r2SCAN gives La2MgMnNi8 in P-4m2 a largest site-resolved magnetic moment of 4.25 μB, a saturation magnetic polarisation J_s of 0.43 T, a spin polarization ratio at the Fermi energy (absolute value) of 70 % and an energy advantage of parallel spin alignment over the best alternative arrangement of 34.5 meV per magnetic atom.
r2SCAN predicts that MnRuSi in Pnma has a largest site-resolved magnetic moment of 3.78 μB, a saturation magnetic polarisation J_s of 0.00 T, a spin polarization ratio at the Fermi energy (absolute value) of 0.0 % and an energy advantage of parallel spin alignment over the best alternative arrangement of -99 meV per magnetic atom.
r2SCAN gives Cu5Mn4F18 in C2 a largest site-resolved magnetic moment of 4.09 μB, a saturation magnetic polarisation J_s of 0.55 T and an energy advantage of parallel spin alignment over the best alternative arrangement of -33 meV per magnetic atom.
r²SCAN+rVV10 predicts that Mg2CdMnTe4 in Pnma has a largest site-resolved magnetic moment of 4.39 μB, a saturation magnetic polarisation J_s of 0.00 T and an energy advantage of parallel spin alignment over the best alternative arrangement of -4.5 meV per magnetic atom.
PBE predicts that MnPd3Ge in P4/nmm has a largest site-resolved magnetic moment of 3.80 μB, a saturation magnetic polarisation J_s of 0.00 T, a spin polarization ratio at the Fermi energy (absolute value) of 0.0 % and an energy advantage of parallel spin alignment over the best alternative arrangement of -218 meV per magnetic atom.
r2SCAN gives LiMnRuAs in Cmme a largest site-resolved magnetic moment of 3.79 μB, a saturation magnetic polarisation J_s of 0.69 T, a spin polarization ratio at the Fermi energy (absolute value) of 30 % and an energy advantage of parallel spin alignment over the best alternative arrangement of 21 meV per magnetic atom.
r²SCAN+rVV10 gives PbEuTe2 in P4/mmm a largest site-resolved magnetic moment of 6.89 μB, a saturation magnetic polarisation J_s of 0.00 T and an energy advantage of parallel spin alignment over the best alternative arrangement of -5 meV per magnetic atom.
r2SCAN predicts that LaMnSn2 in P4/nmm has a largest site-resolved magnetic moment of 4.10 μB, a saturation magnetic polarisation J_s of 0.00 T, a spin polarization ratio at the Fermi energy (absolute value) of 0.0 % and an energy advantage of parallel spin alignment over the best alternative arrangement of -111 meV per magnetic atom.
r²SCAN+rVV10 gives NiPtCl6 in R3 (remark: the magnetic order is undecided) a largest site-resolved magnetic moment of 1.59 μB, a saturation magnetic polarisation J_s of 0.13 T and an energy advantage of parallel spin alignment over the best alternative arrangement of 0.0 meV per magnetic atom.
r²SCAN+U predicts that RbCr2F6 in C2 has a largest site-resolved magnetic moment of 3.09 μB, a saturation magnetic polarisation J_s of 0.00 T and an energy advantage of parallel spin alignment over the best alternative arrangement of -5.6 meV per magnetic atom.
r2SCAN predicts that PaTaN3 in R3c has a largest site-resolved magnetic moment of 0.13 μB, a saturation magnetic polarisation J_s of 0.06 T and a spin polarization ratio at the Fermi energy (absolute value) of 0.0 %.
HSE06 predicts that CrGeO4 in I41/a has a largest site-resolved magnetic moment of 1.73 μB, a saturation magnetic polarisation J_s of 0.42 T and an energy advantage of parallel spin alignment over the best alternative arrangement of 16 meV per magnetic atom.
PBE gives thortveitite-type Mn2P2O7 a largest site-resolved magnetic moment of 4.15 μB, a saturation magnetic polarisation J_s of 0.00 T and an energy advantage of parallel spin alignment over the best alternative arrangement of -15 meV per magnetic atom.
r2SCAN predicts that Zr2Ni9Pt in P-4m2 has a largest site-resolved magnetic moment of 0.77 μB, a saturation magnetic polarisation J_s of 0.23 T, a spin polarization ratio at the Fermi energy (absolute value) of 59 % and an energy advantage of parallel spin alignment over the best alternative arrangement of 50 meV per magnetic atom.
When YCo4B (P6/mmm) is measured, the ordered moment is 0.6 μB (powder, for Co, neutron diffraction) and the saturation moment per atom is 0.443 μB. PBE gives YCo4B in P6/mmm a largest site-resolved magnetic moment of 1.66 μB, a saturation magnetic polarisation J_s of 0.57 T, a spin polarization ratio at the Fermi energy (absolute value) of 69 % and an energy advantage of parallel spin alignment over the best alternative arrangement of 22 meV per magnetic atom.
r²SCAN+U gives K3W2Cl9 in R3 a largest site-resolved magnetic moment of 1.80 μB, a saturation magnetic polarisation J_s of 0.00 T and an energy advantage of parallel spin alignment over the best alternative arrangement of -352 meV per magnetic atom.
HSE06 gives ZrVF6 in Fm-3m a largest site-resolved magnetic moment of 2.28 μB, a saturation magnetic polarisation J_s of 0.00 T and an energy advantage of parallel spin alignment over the best alternative arrangement of -2 meV per magnetic atom.
r²SCAN+rVV10 predicts that Cs2WBr6 in I4/mmm has a largest site-resolved magnetic moment of 1.29 μB, a saturation magnetic polarisation J_s of 0.00 T and an energy advantage of parallel spin alignment over the best alternative arrangement of -10 meV per magnetic atom.
r²SCAN+rVV10 predicts that KMo2Br7 in Cmcm has a largest site-resolved magnetic moment of 1.73 μB and a saturation magnetic polarisation J_s of 0.00 T.
r2SCAN gives SrLaV2O6 in Fm-3m a largest site-resolved magnetic moment of 1.06 μB, a saturation magnetic polarisation J_s of 0.00 T, a spin polarization ratio at the Fermi energy (absolute value) of 0.0 % and an energy advantage of parallel spin alignment over the best alternative arrangement of -54 meV per magnetic atom.
Experiment gives FeF3 (R-3c) a saturation magnetisation of 0.004 T (300 K, weak ferromagnetic moment). Experiment gives FeF3 (pyrochlore, Fd-3m) an ordered moment of 3.32 μB (for Fe, neutron diffraction). HSE06 predicts that FeF3 in P6_322 has a largest site-resolved magnetic moment of 4.12 μB, a saturation magnetic polarisation J_s of 0.00 T and an energy advantage of parallel spin alignment over the best alternative arrangement of -110 meV per magnetic atom.
r2SCAN gives CsAgNpS3 in Cmcm a largest site-resolved magnetic moment of 3.00 μB and a saturation magnetic polarisation J_s of 0.21 T.
r2SCAN gives Li2Cu2F7 in Cc a largest site-resolved magnetic moment of 1.03 μB and an energy advantage of parallel spin alignment over the best alternative arrangement of -18 meV per magnetic atom.
r2SCAN predicts that Ba2TiVO6 in Fm-3m has a largest site-resolved magnetic moment of 0.77 μB, a saturation magnetic polarisation J_s of 0.09 T, a spin polarization ratio at the Fermi energy (absolute value) of 100 % and an energy advantage of parallel spin alignment over the best alternative arrangement of 42 meV per magnetic atom.
r²SCAN+U predicts that LiFeF4 in I-4 (remark: the magnetic order is undecided) has a largest site-resolved magnetic moment of 3.88 μB, a saturation magnetic polarisation J_s of 0.00 T and an energy advantage of parallel spin alignment over the best alternative arrangement of -0.3 meV per magnetic atom.
PBE gives CePd3Ga2 in P6/mmm a largest site-resolved magnetic moment of 1.01 μB, a saturation magnetic polarisation J_s of 0.12 T and a spin polarization ratio at the Fermi energy (absolute value) of 76 %.
r²SCAN+U gives AgFe(SO4)2 in C2/m a largest site-resolved magnetic moment of 4.03 μB, a saturation magnetic polarisation J_s of 0.00 T and an energy advantage of parallel spin alignment over the best alternative arrangement of -11 meV per magnetic atom.
r2SCAN gives SrCr3O4 in Pm-3n a largest site-resolved magnetic moment of 2.81 μB, a saturation magnetic polarisation J_s of 0.00 T and an energy advantage of parallel spin alignment over the best alternative arrangement of -316 meV per magnetic atom.
r2SCAN gives V2RhIr in Pmmm a largest site-resolved magnetic moment of 0.38 μB, a saturation magnetic polarisation J_s of 0.00 T, a spin polarization ratio at the Fermi energy (absolute value) of 0.0 % and an energy advantage of parallel spin alignment over the best alternative arrangement of -2 meV per magnetic atom.
r2SCAN predicts that CoPd12B6 in R-3 (remark: the magnetic order is undecided) has a largest site-resolved magnetic moment of 2.09 μB, a saturation magnetic polarisation J_s of 0.00 T, a spin polarization ratio at the Fermi energy (absolute value) of 0.0 % and an energy advantage of parallel spin alignment over the best alternative arrangement of -3 meV per magnetic atom.
Experiment gives FeNi3 (phase not stated) a saturation magnetisation of 1.22 T. Experiment gives FeNi3 (Pm-3m) an ordered moment of 2.97 μB (for Fe, neutron diffraction). PBE predicts that FeNi3 in P63/mmc has a largest site-resolved magnetic moment of 2.87 μB, a saturation magnetic polarisation J_s of 1.25 T, a spin polarization ratio at the Fermi energy (absolute value) of 64 % and an energy advantage of parallel spin alignment over the best alternative arrangement of 56 meV per magnetic atom.
r2SCAN predicts that spinel MgNi2O4 has a largest site-resolved magnetic moment of 0.96 μB, a saturation magnetic polarisation J_s of 0.34 T, a spin polarization ratio at the Fermi energy (absolute value) of 100 % and an energy advantage of parallel spin alignment over the best alternative arrangement of 12 meV per magnetic atom.